Computed values

crystal & symmetry & method & volume [Å³/atom] & experimental value \\
\hline
galena (PbS) & Fm-3m, No. 225 & HSE06 & 26.6 & volume 25.91 Å³/atom (150 K, diffraction) \\